First-principles data

DFT-r2SCAN predicts that hexagonal MnOs3 in P-6m2 has a largest atomic magnetic moment of 3.53 Bohr magnetons, a magnetisation μ0M of 0.00 T, an absolute DOS spin polarization at EF of 0.0 % and a lowest energy among non-FM spin configurations, referenced to FM of -236 meV per magnetic atom.
DFT-r2SCAN gives triclinic Fe2Li2MnO5 in P1 a largest atomic magnetic moment of 3.61 Bohr magnetons, a magnetisation μ0M of 0.00 T and a lowest energy among non-FM spin configurations, referenced to FM of -394.9 meV per magnetic atom.
r2SCAN+U+rVV10 predicts that triclinic Ge11Mn6O28 in P-1 (remark: the magnetic order is undecided) has a largest atomic magnetic moment of 4.19 Bohr magnetons, a magnetisation μ0M of 0.24 T and a lowest energy among non-FM spin configurations, referenced to FM of -1 meV per magnetic atom.
r2SCAN+U predicts that monoclinic CoO3V in Cc has a largest atomic magnetic moment of 2.54 Bohr magnetons, a magnetisation μ0M of 0.00 T and a lowest energy among non-FM spin configurations, referenced to FM of -13 meV per magnetic atom.
DFT-PBE predicts that LiFeF3 in P-1 has a largest atomic magnetic moment of 3.42 Bohr magnetons, a magnetisation μ0M of 0.00 T and a lowest energy among non-FM spin configurations, referenced to FM of -1.5 meV per magnetic atom.
DFT-r2SCAN gives orthorhombic MgMnS2 in Pnnm a largest atomic magnetic moment of 4.32 Bohr magnetons, a magnetisation μ0M of 0.00 T and a lowest energy among non-FM spin configurations, referenced to FM of -94 meV per magnetic atom.
DFT-r2SCAN gives orthorhombic Co2GaY2 in Immm a largest atomic magnetic moment of 1.53 Bohr magnetons, a magnetisation μ0M of 0.29 T, an absolute DOS spin polarization at EF of 21 % and a lowest energy among non-FM spin configurations, referenced to FM of 36 meV per magnetic atom.
r2SCAN+U predicts that rhombohedral BiNiO3 in R3c has a largest atomic magnetic moment of 1.41 Bohr magnetons, a magnetisation μ0M of 0.20 T, an absolute DOS spin polarization at EF of 100 % and a lowest energy among non-FM spin configurations, referenced to FM of 38 meV per magnetic atom. Experiment gives BiNiO3 (P-1) an ordered moment of 1.76 μB (for Ni, 5 K, neutron powder diffraction).
r2SCAN+U predicts that orthorhombic Cr2O5 in Pmmn has a largest atomic magnetic moment of 0.74 Bohr magnetons, a magnetisation μ0M of 0.00 T and a lowest energy among non-FM spin configurations, referenced to FM of -75 meV per magnetic atom.
DFT-PBE gives orthorhombic CrK3S4 in Fmm2 a largest atomic magnetic moment of 0.94 Bohr magnetons, a magnetisation μ0M of 0.05 T, an absolute DOS spin polarization at EF of 100 % and a lowest energy among non-FM spin configurations, referenced to FM of 5 meV per magnetic atom.
r2SCAN+U+rVV10 gives KNiCrF6 in P-31c (remark: the magnetic order is undecided) a largest atomic magnetic moment of 2.41 Bohr magnetons, a magnetisation μ0M of 0.09 T and a lowest energy among non-FM spin configurations, referenced to FM of 0.0 meV per magnetic atom.
DFT-PBE predicts that orthorhombic BBeCo in Cmcm has a largest atomic magnetic moment of 0.22 Bohr magnetons, a magnetisation μ0M of 0.12 T, an absolute DOS spin polarization at EF of 10 % and a lowest energy among non-FM spin configurations, referenced to FM of 1 meV per magnetic atom.